Simulation summary

PET-OMat-S (machine-learned potential) predicts that CuTlSe2 [I-42d] (remark: without LO-TO splitting) has a highest-frequency Γ mode without LO–TO splitting of 185 cm^-1.
HSE06 predicts that AuCuHfZn [#216] (remark: without LO-TO splitting) has a highest-frequency Γ mode without LO–TO splitting of 154 cm^-1.
optPBE-vdW gives CaO6SiTe [#149] (remark: without LO-TO splitting) a highest-frequency Γ mode without LO–TO splitting of 709 cm^-1.
PBEsol predicts that Ge2NiPtSi2 [#166] (-1.2% uniaxial deformation along [0001]) (remark: without LO-TO splitting) has a highest-frequency Γ mode without LO–TO splitting of 306 cm^-1.
r2SCAN predicts that GaInTe [#156] (+2% [0001] uniaxial strain, lateral dimensions fixed) (remark: without LO-TO splitting) has a highest-frequency Γ mode without LO–TO splitting of 132 cm^-1.
PBEsol gives HfLiNO [#59] (remark: doubtful: two programs disagree under PBEsol; without LO-TO splitting) a highest-frequency Γ mode without LO–TO splitting of 619 cm^-1.
r2SCAN gives wurtzite mercuric telluride (remark: without LO-TO splitting) a highest-frequency Γ mode without LO–TO splitting of 134 cm^-1. In experiments on HgTe (zinc blende, F-43m), the highest zone-centre phonon is 116 cm⁻¹ (film, 1.5 K, resonant Raman scattering).
MACE-MPA-0 (machine-learned potential) gives CaFeMnP2 [#119] (remark: doubtful: it relaxed to a cell whose proportions differ from the given one's by over 8%; without LO-TO splitting) a highest-frequency Γ mode without LO–TO splitting of 346 cm^-1.
LDA predicts that CoSiV [#216] (biaxially strained by +2.4% in the (001) plane, cell otherwise fixed) (remark: without LO-TO splitting) has a highest-frequency Γ mode without LO–TO splitting of 361 cm^-1.
r2SCAN gives AlI6In2Rb [#146] (remark: without LO-TO splitting) a highest-frequency Γ mode without LO–TO splitting of 212 cm^-1.
HSE06 gives Cl4Cs2Yb [#139] (+0.75% (001) biaxial strain) (remark: without LO-TO splitting) a highest-frequency Γ mode without LO–TO splitting of 217 cm^-1.
PBEsol predicts that Y3GaSe2 [Immm] (+2% biaxial strain in the (001) plane, other dimensions held) (remark: without LO-TO splitting) has a highest-frequency Γ mode without LO–TO splitting of 201 cm^-1.
HSE06 predicts that cubic Laves phase Ir2La (remark: without LO-TO splitting) has a highest-frequency Γ mode without LO–TO splitting of 191 cm^-1.
r2SCAN+rVV10 gives CaCl4Ge [#12] (remark: without LO-TO splitting) a highest-frequency Γ mode without LO–TO splitting of 267 cm^-1.
PBEsol gives A15 tungsten (-1.2% (110) biaxial strain) (remark: without LO-TO splitting) a highest-frequency Γ mode without LO–TO splitting of 267 cm^-1.
PBEsol predicts that Cd2S3SeZn2 [#5] (remark: without LO-TO splitting) has a highest-frequency Γ mode without LO–TO splitting of 311 cm^-1.
LDA gives delafossite copper gallium oxide (+0.5% (10-10) biaxial strain) (remark: without LO-TO splitting) a highest-frequency Γ mode without LO–TO splitting of 732 cm^-1. In experiments on unstrained CuGaO2 (rhombohedral delafossite, R-3m), the highest zone-centre phonon is 729 cm⁻¹ (Raman spectroscopy).
CHGNet 0.3.0 (machine-learned potential) gives Ni2Ga2Sn [P-3m1] (-1.5% biaxial strain in the (0001) plane) (remark: without LO-TO splitting) a highest-frequency Γ mode without LO–TO splitting of 192 cm^-1.
HSE06 predicts that VCr2SiC4 [P3m1] (remark: without LO-TO splitting) has a highest-frequency Γ mode without LO–TO splitting of 786 cm^-1.
LDA predicts that Ag3C6CoN6 [#162] (remark: doubtful: it relaxed to a cell whose proportions differ from the given one's by over 8%; without LO-TO splitting) has a highest-frequency Γ mode without LO–TO splitting of 2256 cm^-1. Measurements on it find a highest zone-centre phonon of 2205 cm⁻¹ (80 K, Raman spectroscopy).
PBEsol predicts that CaCl4K2 [#12] (+2% (010) biaxial strain) (remark: without LO-TO splitting) has a highest-frequency Γ mode without LO–TO splitting of 236 cm^-1.
vdW-DF-C09 gives MgO4Ti2 [#227] (remark: without LO-TO splitting) a highest-frequency Γ mode without LO–TO splitting of 647 cm^-1.
r2SCAN predicts that CaO6SeSn [#149] (remark: without LO-TO splitting) has a highest-frequency Γ mode without LO–TO splitting of 681 cm^-1.
rev-vdW-DF2 predicts that Ag2GeHgTe4 [#121] (remark: without LO-TO splitting) has a highest-frequency Γ mode without LO–TO splitting of 201 cm^-1.
PET-OMAD-S (machine-learned potential) gives Pb3S4SeSn2 [#160] (remark: without LO-TO splitting) a highest-frequency Γ mode without LO–TO splitting of 224 cm^-1.
PBEsol gives TaCu2Zn3 [P4/mmm] (remark: without LO-TO splitting) a highest-frequency Γ mode without LO–TO splitting of 224 cm^-1.
PBEsol gives CaCu2SiO4 [I-42m] (remark: without LO-TO splitting) a highest-frequency Γ mode without LO–TO splitting of 857 cm^-1.
r2SCAN gives AsBGa3PSb2 [#6] (remark: without LO-TO splitting) a highest-frequency Γ mode without LO–TO splitting of 635 cm^-1.
EAM (force field) predicts that Mo2PtW [#40] (remark: without LO-TO splitting) has a highest-frequency Γ mode without LO–TO splitting of 338 cm^-1.
PET-OMAD-S (machine-learned potential) gives Cu3Sn [#194] (+2.25% shear, axes [1-100] and [11-20]) (remark: without LO-TO splitting) a highest-frequency Γ mode without LO–TO splitting of 221 cm^-1.
Stillinger-Weber (force field) predicts that HgSe2Te2Zn3 [#160] (+1% uniaxial deformation along [1-100]) (remark: without LO-TO splitting) has a highest-frequency Γ mode without LO–TO splitting of 310 cm^-1.
r2SCAN gives Cu2FeO6Sr3 [#12] (using the Ca3FeCu2O6 cell parameters) (remark: without LO-TO splitting) a highest-frequency Γ mode without LO–TO splitting of 598 cm^-1.